First-principles data

Y2W2C3 [C2/m] / r2SCAN / mean atomic volume: 15 Å3/atom
Ni9RuGa2 [P4/mmm, No. 123] / r2SCAN / mean atomic volume: 11 Å3/atom
MgCl2·6H2O [C2/m] / r²SCAN+rVV10 / mean atomic volume: 10 Å3/atom; vs lab value: volume 10.11 Å³/atom (diffraction)
Ag2NiPdF6 [P-1, No. 2] / r²SCAN+U / mean atomic volume: 13 Å3/atom
Sr2Ni8P [Amm2, No. 38] / r2SCAN / mean atomic volume: 15 Å3/atom
Ti2Pd2GaAl [P-6m2] / r2SCAN / mean atomic volume: 15 Å3/atom
Pd3Au2In3 [P63/mcm, No. 193] / r2SCAN / mean atomic volume: 19 Å3/atom
Ca6PdAg5 [Cmmm, No. 65] / r2SCAN / mean atomic volume: 24 Å3/atom
BiCu2VO6 [P-1] / r²SCAN+U / mean atomic volume: 13 Å3/atom
NiPd4ZnGa2 [P4/mmm, No. 123] / r2SCAN / mean atomic volume: 14 Å3/atom
Ti2Zn3Al3 [Pmmm] / r2SCAN / mean atomic volume: 15 Å3/atom
Sc2VFe5B2 [P4/mbm, No. 127] / r2SCAN / mean atomic volume: 12 Å3/atom
SrPtP2 [Cmcm] / r2SCAN / mean atomic volume: 21 Å3/atom
Sc6MgIr5 [Immm] / r2SCAN / mean atomic volume: 17 Å3/atom
C19H11NO3 [P-1, No. 2] / r²SCAN+rVV10 / mean atomic volume: 9 Å3/atom
La5Ag4Ga [P4/mmm, No. 123] / r2SCAN / mean atomic volume: 28 Å3/atom
WRh3 [P63/mmc] / r2SCAN / mean atomic volume: 14 Å3/atom; vs lab value: volume 14.00 Å³/atom (diffraction)
MgTiIr2 [P4/mmm] / r2SCAN / mean atomic volume: 15 Å3/atom
C16H18Se2 [P-1, No. 2] / r²SCAN+rVV10 / mean atomic volume: 10 Å3/atom
ordered NbSe0.5S1.5 [R-3m, No. 166] / r²SCAN+rVV10 / mean atomic volume: 21 Å3/atom
KNaSnF6 [P312] / r2SCAN / mean atomic volume: 17 Å3/atom; vs lab value: KNaSnF6 (Pna21): volume 15.98 Å³/atom (diffraction)
La2RhRuO8 [P-1, No. 2] / r2SCAN / mean atomic volume: 14 Å3/atom
Zn4MnOS4 [Cm, No. 8] / r2SCAN / mean atomic volume: 18 Å3/atom
TaPd5P [P4/mmm, No. 123] / r2SCAN / mean atomic volume: 15 Å3/atom